Computed values

Q: What does SevenNet-l3i5 (machine-learned potential) give for Al2Ga4PN5 (P1)?
A: The longitudinal sound speed in the polycrystalline material is 6.982 km s⁻¹, the aggregate shear-wave velocity VS is 3.809 km s⁻¹ and the Debye characteristic temperature from elastic data is 544.3 K.

Task: estimate the DFT (LDA) result for Sn2GeSi5 (Pm) (remark: doubtful: the gap is so narrow that the bands may be inverted).
Answer: average electron effective mass 0.33 m0

Q: What does DFT (PBEsol) give for the (112̄0) surface plane of hexagonal hafnium vanadium nitride HfVN₂ (P6̄m2, No. 187) (8.9 Å thick film)?
A: The average DOS within approximately ±0.2 eV of the Fermi level is 0.616 states/eV per atom and the spin polarisation near the Fermi level is 25.14 %.

Task: estimate the DFT (PBEsol) result for a Cd dopant on an Al site (next to 3 P and 1 Sb) in orthorhombic Al₂PSb (Pmm2, No. 25) (substitution level 1/12).
Answer: unit-cell edge length a 4.037 Å, b 12.51 Å, c-axis lattice parameter 5.882 Å, average distance from the dopant site to its 4 nearest neighbors 2.590 Å and relative change in mean atomic volume 0.996 %

Q: What does DFT (r2SCAN) give for the (100) surface plane of tetragonal SnSiO₄ (P4̄2₁m, No. 113) (9.1 Å thick film)?
A: The specific surface energy is 1.1 J m-2.

Q: What does DFT (PBE) give for hexagonal hafnium zirconium nitride HfZrN₂ (P6̄m2, No. 187)?
A: The ΔHf is -1.7 eV atom⁻¹.

Task: estimate the LAK result for neutral antisite Mg on the Zn sublattice in tetragonal magnesium zinc oxide MgZnO₂ (P4̄m2, No. 115) (32-atom supercell, referenced to the pure elements) (remark: doubtful: it includes the strain energy of another functional's geometry).
Answer: energy of formation -2.2 eV

Task: estimate the DFT (r2SCAN) result for a neutral In vacancy in InAlPSb (R3m) (28-atom cell) (remark: doubtful: the moment doesn't fit the electron count, so bands are partly filled on this k-mesh).
Answer: total spin magnetic moment of the cell 1.75 Bohr magnetons and highest spin moment of any atom 0.269 Bohr magnetons

Q: What does DFT (PBEsol) give for the (010) surface plane of monoclinic GeSi₄C (Cm, No. 8) (3.6 Å thick film)?
A: The valence band maximum below the vacuum level is 5.1 eV.

Task: estimate the hybrid DFT (HSE06) result for a nanosheet of hexagonal indium sulfide InS (P6₃/mmc, No. 194) (2 monolayers).
Answer: valence band maximum below the vacuum level 6.6 eV

Q: What does DFT (PBEsol) give for rhombohedral indium gallium aluminum phosphide InGa₃AlP₅ (R3m, No. 160)?
A: The C13 is 41.34 GPa, the C33 is 163.7 GPa, the C44 is 39.60 GPa, the Poisson's ratio from the Hill-averaged bulk and shear moduli is 0.262, the empirical Vickers hardness estimate is 6.868 GPa and the longitudinal sound speed in the polycrystalline material is 5.965 km s⁻¹.

Task: estimate the DFT (PBE) result for cubic barium cadmium oxide Ba₃CdO₄ (Pm3̄m, No. 221).
Answer: Hill shear modulus 35.64 GPa, polycrystalline Young's modulus (Hill) 91.65 GPa, Poisson's ratio from the Hill-averaged bulk and shear moduli 0.286, longitudinal sound speed in the polycrystalline material 4.455 km s⁻¹, aggregate shear-wave velocity VS 2.440 km s⁻¹ and Debye characteristic temperature from elastic data 296.4 K

Task: estimate the DFT (PBEsol) result for a nanosheet of TiZrTe₂Se₂.
Answer: mixing energy relative to isostructural ZrTiSe₄ and ZrTiTe₄ sheets 6.893 meV per atom

Task: estimate the hybrid DFT (HSE06) result for trigonal PbAs₂O₆ (P3̄1m, No. 162).
Answer: calculated direct gap Eg,dir 3.827 eV

Q: What does vdW-DF-C09 give for orthorhombic lithium nickel vanadium oxide LiNiVO₄ (Cmcm, No. 63)?
A: The highest spin moment of any atom is 1.532 Bohr magnetons.

Task: estimate the r2SCAN+D3(BJ) result for neutral antisite Mo on the Nb sublattice in hexagonal niobium molybdenum nitride NbMoN₂ (P6̄m2, No. 187) (48-atom supercell, referenced to the pure elements).
Answer: energy of formation 1.8 eV

Task: estimate the PBE+D3(BJ) result for MoReS4 (Pm).
Answer: unit-cell edge length a 5.460 Å, b 3.113 Å, c-axis lattice parameter 6.279 Å, theoretical density 6.668 g cm⁻³, mean nearest-neighbour (NN) spacing 2.385 Å and cell angle beta (conventional cell) 106.8 °

Q: What does DFT (PBEsol) give for tetragonal zirconium titanium oxide ZrTiO₄ (I4₁/a, No. 88)?
A: The maximum zone-centre phonon frequency ω_max of the modelled cell is 761.1 cm⁻¹.

Q: What does DFT (PBEsol) give for the (110) surface of ZnTe (F-43m) (8.6 Å film)?
A: The valence band maximum below the vacuum level is 5.2 eV.
In the lab, it shows an ionisation energy of 5.76 eV ((110) face).

Q: What does DFT (r2SCAN) give for a P dopant on a C site in hexagonal Si₂CGe (P6₃mc, No. 186) (substitution level 1/8) (remark: doubtful: it includes the strain energy of another functional's geometry)?
A: The energy of substitution is -0.7 eV.

Q: What does DFT (PBE) give for orthorhombic Mg-Cd compound Mg₂Cd (Cmcm, No. 63)?
A: The average DOS within approximately ±0.2 eV of the Fermi level is 0.318 states/eV per atom.

Task: estimate the DFT (PBE) result for a Zr dopant on a Nb site in A15 AlNb₃ (x_Zr = 16.7%) (remark: doubtful: the average over energy may be far from the value at the Fermi level itself, and can even change the other way).
Answer: average DOS within approximately ±0.4 eV of the Fermi level 1.298 states/eV per atom

Q: What does DFT (PBEsol) give for HfTaCrN3 (Imm2)?
A: The unit-cell edge length a is 3.067 Å, the b is 4.373 Å, the c-axis lattice parameter is 9.175 Å, the theoretical density is 12.24 g cm⁻³, the mean nearest-neighbour (NN) spacing is 2.120 Å and the smallest interatomic separation is 2.081 Å.

Task: estimate the DFT (PBE) result for a C dopant on an As site (site 8 of 8) in monoclinic Sc₃B₅As₈ (Pm, No. 6) (substitution level 1/16) (remark: doubtful: it includes the strain energy of another functional's geometry).
Answer: energy of substitution 1.8 eV